β-AuSe in C2/m by DFT (r2SCAN) -> volume 24 Å³/atom [lab value: volume = 23.02 Å³/atom (diffraction)]
monoclinic Hf2Ti4Al3C3 in C2/c, #15 by DFT (r2SCAN) -> volume 15 Å³/atom
Mn5SnO8 in C2 by r²SCAN+U -> volume 12 Å³/atom
monoclinic Sr3Ag2I8 in C2/m, #12 by r²SCAN+rVV10 -> volume 42 Å³/atom
triclinic RbYCuBr6 in P1, #1 by r²SCAN+rVV10 -> volume 34 Å³/atom
monoclinic RbKIn2I4 in P2/m, #10 by r²SCAN+rVV10 -> volume 44 Å³/atom
monoclinic Ni5Ge2 in C2/c, #15 by DFT (r2SCAN) -> volume 11 Å³/atom
monoclinic Tl3PbPu2S6 in C2/m, #12 by r²SCAN+rVV10 -> volume 27 Å³/atom